Task: estimate the r2SCAN result for a (0001) slab of CdSb2 (space group No. 164) (16.4 Å film).
Answer: theoretical band gap 0.00 eV

Q: What does LDA give for a (010) slab of Cu2S3Si (space group No. 44) (10.8 Å film)?
A: The electron affinity is 4.52 eV.

Task: estimate the HSE06 result for the (101) surface of Zr5RuFe4 (space group P4/mmm) (6.2 Å film).
Answer: theoretical band gap 0.00 eV

Q: What does PET-OMAD-S (machine-learned potential) give for Pb3Pt12Sn (space group No. 229)?
A: The bulk modulus is 188 GPa.

Task: estimate the PBEsol+DMFT result for a manganese dopant on an indium site (Mn_In) in wolframite InNbO4 (1 in 4).
Answer: largest lasting moment of a d shell in the paramagnet 3.891 μB and largest instantaneous moment of a d shell 3.969 μB

Q: What does LDA give for a 2D sheet of O8Re2Zn (space group No. 164) (1 layer)?
A: The electron affinity is 4.94 eV.

Q: What does LDA give for the (110) surface of Ca2Zn3Ge (space group Pmc21) (7.6 Å film) (remark: doubtful: it includes the strain energy of another functional's geometry)?
A: The surface energy is 1.55 J/m².

Q: What does PBEsol give for AgGe2Hf (space group No. 129)?
A: The bulk modulus is 125 GPa.

Q: What does HISS+SOC give for a (010) slab of CuLaSe3Sr (space group No. 11) (6.2 Å film) (remark: doubtful: it includes the strain energy of another functional's geometry)?
A: The surface energy is 0.78 J/m².

Experimentally, C (diamond, Fd-3m) has a band gap of 5.45 eV (298 K).
Q: What does PBEsol0 give for M-carbon (C)?
A: The theoretical widest gap near the Fermi level is 5.413 eV and the theoretical gap between filled and empty levels is 5.413 eV.

Experiment gives bulk I6Pb5S2 (C2/m) an optical gap of 2.0 eV (approximate value, reflection spectra).
Task: estimate the rVV10 result for a 2D sheet of I6Pb5S2 (space group No. 12) (3 layers).
Answer: theoretical band gap 1.71 eV

Q: What does HSE06 give for a (001) slab of InSn (space group No. 59) (13.4 Å film)?
A: The density of states within about 0.2 eV of the Fermi level is 0.324 states/eV per atom.

Task: estimate the mBEEF result for a (11-20) slab of HgS3Zn2 (space group No. 160) (7.8 Å film) (remark: doubtful: it includes the strain energy of another functional's geometry).
Answer: surface energy 0.25 J/m²

Task: estimate the HSE06 result for a germanium dopant on an aluminum site (Ge_Al) (next to 2 Ir and 6 Rh) in Al6IrRh5 (space group No. 12) (1 in 18).
Answer: density of states within about 0.4 eV of the Fermi level 0.271 states/eV per atom

Q: What does HSE06 give for a (010) slab of Co2Ni3Pd (space group No. 12) (11.4 Å film) (remark: doubtful: it includes the strain energy of another functional's geometry)?
A: The surface energy is 1.62 J/m².

Measurements on ErCuSi (P63/mmc) find an ordered moment of 9.1 μB (for Er, neutron powder diffraction).
Task: estimate the PBEsol result for ErCuSi (space group P63/mmc).
Answer: spin polarisation near the Fermi level -76.42 % and largest spin moment on one atom 2.643 μB

Task: estimate the r2SCAN result for the (11-20) surface of InAlNSb (space group P3m1) (7.8 Å film).
Answer: surface energy 0.18 J/m²

Q: What does WC give for a (010) slab of Hg2S3Zn (space group No. 36) (7.0 Å film)?
A: The electron affinity is 4.55 eV.

Task: estimate the r²SCAN+D3(BJ) result for O6Pt2Sn (space group No. 12).
Answer: lattice constant a 12.38 Å, lattice constant b 3.159 Å, lattice constant c 5.594 Å, density 9.190 g/cm³, mean distance to the nearest neighbour 2.035 Å and β of the conventional cell 92.11 °

Q: What does r2SCAN give for an arsenic dopant on a tantalum site (As_Ta) in LiNbO3-type LiO3Ta (1 in 8) (remark: doubtful: two programs disagree under PBEsol)?
A: The substitution energy is 6.97 eV.

Task: estimate the PBEsol result for a tungsten dopant on a lanthanum site (W_La) in rhombohedral perovskite CuLaO3 (1 in 8) (remark: doubtful).
Answer: substitution energy 2.84 eV

Task: estimate the r²SCAN+rVV10 result for the (100) surface of BaCoSi (space group P4/nmm) (3.9 Å film).
Answer: density of states within about 0.2 eV of the Fermi level 0.476 states/eV per atom, spin polarisation near the Fermi level 23.35 % and largest spin moment on one atom 0.039 μB

Task: estimate the vdW-DF2 result for a thin (110)-oriented layer of Pd8Te (about 12 Å thick, with Pt for the outermost Pd).
Answer: work function 5.93 eV

Q: What does PBEsol give for a (110) slab of double perovskite Ba2CdO6Te (11.8 Å film)?
A: The ionization potential is 5.84 eV.

Task: estimate the OFR2 result for Zr2Si2TeS (space group P4mm).
Answer: volume 19.3 Å³ per atom

Q: What does r²SCAN+rVV10 give for a neutral Ni-on-Mg antisite (site 1 of 3) in Mg5Pt6Ni (space group Immm) (36-atom cell) (remark: doubtful: the cells may be in different spin or electronic states, so their differences needn't come from the stated change)?
A: The density of states within about 0.4 eV of the Fermi level is 0.438 states/eV per atom.

Task: estimate the PBEsol result for a neutral germanium vacancy (V_Ge) in AlBaGe (space group No. 194) (48-atom cell).
Answer: density of states within about 0.4 eV of the Fermi level 0.563 states/eV per atom

Task: estimate the HSE06 result for a (100) slab of Bi4SbY5 (space group No. 87) (9.8 Å film) (remark: doubtful: this k-mesh is coarse for a metal).
Answer: ionization potential 4.18 eV

Task: estimate the PET-OMat-S (machine-learned potential) result for a molybdenum dopant on a rhenium site (Mo_Re) (site 2 of 3) in Cs4Re6Se13 (space group No. 15) (1 in 12).
Answer: substitution energy -0.74 eV

Q: What does HISS give for the (010) surface of Sc6NiZn5 (space group Cmmm) (13.9 Å film) (remark: doubtful: it includes the strain energy of another functional's geometry)?
A: The surface energy is 1.49 J/m².

Q: What does mBEEF give for a (100) slab of IrTa (space group No. 141) (9.7 Å film)?
A: The density of states within about 0.2 eV of the Fermi level is 0.772 states/eV per atom.

Q: What does HSE06 give for the (110) surface of NaCaP (space group F-43m) (19.0 Å film)?
A: The ionization potential is 4.22 eV.